Calculated properties

monoclinic barium carbonate (space group P21/m)
functional: r²SCAN
average volume per atom: 16 A^3/atom
expt.: BaCO3 (Pnma): volume 15.19 Å³/atom (diffraction)

Ga2La4Ge5 (space group P2/m)
functional: r²SCAN
average volume per atom: 24 A^3/atom

YbCu2 (space group P63/mmc)
functional: r²SCAN
average volume per atom: 16 A^3/atom
expt.: YbCu2 (Imma): volume 18.22 Å³/atom (diffraction)

Cu3K2P4O12F4 (space group P21/c)
functional: r2SCAN+U
average volume per atom: 13 A^3/atom
expt.: volume 12.69 Å³/atom (120 K, diffraction)

Ru4ThB4 (space group I41/acd)
functional: r²SCAN
average volume per atom: 12 A^3/atom

CsRbCu2ZrSe4 (space group P2)
functional: r2SCAN+rVV10
average volume per atom: 27 A^3/atom

SiS2 (space group Pna21)
functional: r²SCAN
average volume per atom: 22 A^3/atom
expt.: SiS2 (I-42d): volume 21.34 Å³/atom (diffraction)

Ti3Te2Se2 (space group C2/m)
functional: r²SCAN
average volume per atom: 22 A^3/atom

Au5SnSb2 (space group P21/m)
functional: r²SCAN
average volume per atom: 22 A^3/atom

SnZnMg14 (space group P-6m2)
functional: r²SCAN
average volume per atom: 22 A^3/atom

VSc2CaO6 (space group P1)
functional: r2SCAN+U
average volume per atom: 12 A^3/atom

LaNiRhZn (space group R3m)
functional: r²SCAN
average volume per atom: 19 A^3/atom